Calculated properties

Calculations on VW3 (Immm) (-2.4% biaxial strain in the (010) plane, other dimensions held) with PBEsol yield a DOS within ~0.2 eV of E_F of 0.392 states/eV per atom, a Fermi-surface average of v_F of 7.495 10⁵ m/s, a strain energy of 39.15 meV/atom and an average in-plane stress (σ_xx + σ_yy)/2 (tensile > 0) of -18.17 GPa.
With r2SCAN, we obtain for HfIrNiSi₂ (Cccm, #66) (in the unit cell of HfCoNiSi₂) a DOS within ~0.2 eV of E_F of 0.337 states/eV per atom.
Calculations on LuPo (P63/mmc) with WC yield a DOS within ~0.2 eV of E_F of 0.695 states/eV per atom, a Voigt–Reuss–Hill shear modulus of 26.95 GPa, an E_Hill of 70.15 GPa, a single-crystal elastic constant C11 of 88.44 GPa, a single-crystal elastic constant C12 of 41.36 GPa and a single-crystal elastic constant C13 of 43.04 GPa.
Calculations on Au3Cu (I4/mmm) with HSE06 yield a DOS within ~0.2 eV of E_F of 0.213 states/eV per atom, a Fermi-surface average of v_F of 14.17 10⁵ m/s, a Voigt–Reuss–Hill shear modulus of 24.70 GPa, an E_Hill of 70.05 GPa, a structural energy difference relative to the Pm-3m form of 5.33 meV/atom and a Poisson's ratio (Voigt–Reuss–Hill average) of 0.418.
Calculations on Mg₂Ti₄CN (P-3m1, #164) (uniaxial strain ε = -3% along [0001]) with WC yield a DOS within ~0.2 eV of E_F of 0.697 states/eV per atom.
Calculations on epsilon-Cu₃Sn (Pmmn, #59) (uniaxial strain ε = -1.2% along [010]) with PBEsol yield a DOS within ~0.2 eV of E_F of 0.270 states/eV per atom, a strain energy of 0.525 meV/atom and a stress along the uniaxial loading direction (positive for tension) of -1.115 GPa.
With r2SCAN, we obtain for VPSe (Immm) (+0.75% biaxial strain in the (001) plane) a DOS within ~0.2 eV of E_F of 0.361 states/eV per atom, a spin polarization ratio near the Fermi energy of 58.34 %, a maximum site-projected spin moment of 0.946 Bohr magnetons, a strain energy of 1.035 meV/atom and an average in-plane stress (σ_xx + σ_yy)/2 (tensile > 0) of 1.698 GPa.
Calculations on Cd₇Cu (Cmmm, #65) with HSE06 yield a DOS within ~0.2 eV of E_F of 0.267 states/eV per atom.
With LDA, we obtain for Sr2Rh2GeSi (P4mm) (remark: doubtful: it relaxed to a cell whose proportions differ from the given one's by over 8%) a DOS within ~0.2 eV of E_F of 0.545 states/eV per atom.
With PBEsol, we obtain for Ge₂Si₂C (Imm2, #44) ((100) biaxial strain, ε = -1.2%) a DOS within ~0.2 eV of E_F of 0.105 states/eV per atom, a strain energy of 2.859 meV/atom and an average in-plane stress (σ_xx + σ_yy)/2 (tensile > 0) of -2.160 GPa.
With BEEF-vdW, we obtain for ordered InZrSe₁.₅S₁.₅ (Pm, #6) a DOS within ~0.2 eV of E_F of 0.528 states/eV per atom.
With HSE06, we obtain for Ag4Co (Ibam) a DOS within ~0.2 eV of E_F of 0.272 states/eV per atom, a spin polarization ratio near the Fermi energy of -3.43 % and a maximum site-projected spin moment of 2.198 Bohr magnetons.
Calculations on BaRh₂O₆ (P-31m, #162) with SCAN (remark: doubtful: the average over energy may be far from the value at the Fermi level itself, and can even change the other way) yield a DOS within ~0.2 eV of E_F of 0.514 states/eV per atom.
Calculations on CaRuCuSi₂ (I-4m2, #119) ((001) biaxial strain, ε = -0.5%) with HSE06 yield a DOS within ~0.2 eV of E_F of 0.445 states/eV per atom.
Calculations on LuInSn2 (P4/nmm) with HSE06 yield a DOS within ~0.2 eV of E_F of 0.373 states/eV per atom.
Calculations on Zr₂Ta₂C₃ (C2/m, #12) with HSE03 yield a DOS within ~0.2 eV of E_F of 0.262 states/eV per atom.
Calculations on IrNi₂Cu₂Al₅ (P4mm, #99) with optB88-vdW yield a DOS within ~0.2 eV of E_F of 0.274 states/eV per atom.
With OFR2, we obtain for 6R-TaS₂ (uniaxial strain ε = -2.4% along [1-100]) a DOS within ~0.2 eV of E_F of 0.572 states/eV per atom.
With PBEsol, we obtain for TaV₂CrN₄ (R3m, #160) (in the unit cell of TaNb₂CrN₄) (remark: doubtful) a DOS within ~0.2 eV of E_F of 0.536 states/eV per atom, a spin polarization ratio near the Fermi energy of -33.95 % and a maximum site-projected spin moment of 1.998 Bohr magnetons.
With OFR2, we obtain for ZrWSe₂Te₂ (P-3m1, #164) a DOS within ~0.2 eV of E_F of 0.470 states/eV per atom.
Calculations on cubic LaTiO₃ with revTPSS yield a DOS within ~0.2 eV of E_F of 0.405 states/eV per atom.
Calculations on PtNi3Si2 (P-6m2) (at 4.5 GPa) with LDA yield a DOS within ~0.2 eV of E_F of 0.545 states/eV per atom.
With r2SCAN, we obtain for SrAuAl₂Ge (I4mm, #107) (external pressure of 1 GPa) a DOS within ~0.2 eV of E_F of 0.236 states/eV per atom.
With r2SCAN, we obtain for Sr4CaZn (P4/mmm) (-1.2% biaxial strain in the (001) plane) a DOS within ~0.2 eV of E_F of 1.154 states/eV per atom, a strain energy of 1.079 meV/atom and an average in-plane stress (σ_xx + σ_yy)/2 (tensile > 0) of -0.350 GPa.
Calculations on Mg2Pd2Ga3 (C2/m) with r2SCAN yield a DOS within ~0.2 eV of E_F of 0.270 states/eV per atom.
With vdW-DF2, we obtain for Ti₂PSn (P6₃/mmc, #194) a DOS within ~0.2 eV of E_F of 0.992 states/eV per atom, a Voigt–Reuss–Hill shear modulus of 37.60 GPa, an E_Hill of 98.48 GPa, a single-crystal elastic constant C11 of 112.6 GPa, a single-crystal elastic constant C12 of 70.17 GPa and a single-crystal elastic constant C13 of 69.15 GPa.
With PBEsol, we obtain for Hf5IrGa2 (I4/mmm) a DOS within ~0.2 eV of E_F of 0.734 states/eV per atom, a Voigt–Reuss–Hill shear modulus of 52.48 GPa, an E_Hill of 139.8 GPa, a single-crystal elastic constant C11 of 215.7 GPa, a single-crystal elastic constant C12 of 106.7 GPa and a single-crystal elastic constant C13 of 112.6 GPa.
In experiments on UCu2P2 (P-3m1), the ordered moment is 2 μB (for U). With PBEsol+SOC, we obtain for UCu₂P₂ (P-3m1, #164) a DOS within ~0.2 eV of E_F of 0.955 states/eV per atom, a maximum site-projected spin moment of 1.679 Bohr magnetons and a largest orbital moment magnitude on any atom of 1.897 Bohr magnetons.
With r2SCAN, we obtain for CuZnO₂ (P3m1, #156) a DOS within ~0.2 eV of E_F of 0.665 states/eV per atom and a Fermi-surface average of v_F of 2.212 10⁵ m/s.
Calculations on Nb₈Ti (I4/mmm, #139) ((100) biaxial strain, ε = -1.2%) with HSE06 yield a DOS within ~0.2 eV of E_F of 1.174 states/eV per atom, a strain energy of 4.055 meV/atom and an average in-plane stress (σ_xx + σ_yy)/2 (tensile > 0) of -3.166 GPa.
With PBEsol, we obtain for MoMg₆ (Fm-3m, #225) a DOS within ~0.2 eV of E_F of 0.894 states/eV per atom, a Voigt–Reuss–Hill shear modulus of 23.75 GPa, an E_Hill of 61.87 GPa, a single-crystal elastic constant C11 of 71.29 GPa, a single-crystal elastic constant C12 of 42.73 GPa and a single-crystal elastic constant C44 of 33.39 GPa.
Calculations on Mo₃Ru₄Co (Cmm2, #35) with HSE06 yield a DOS within ~0.2 eV of E_F of 0.622 states/eV per atom, a Voigt–Reuss–Hill shear modulus of 121.2 GPa, an E_Hill of 320.7 GPa, a Poisson's ratio (Voigt–Reuss–Hill average) of 0.323, a longitudinal sound velocity v_l (polycrystalline) of 6.392 km s⁻¹ and a polycrystalline transverse sound velocity of 3.267 km s⁻¹.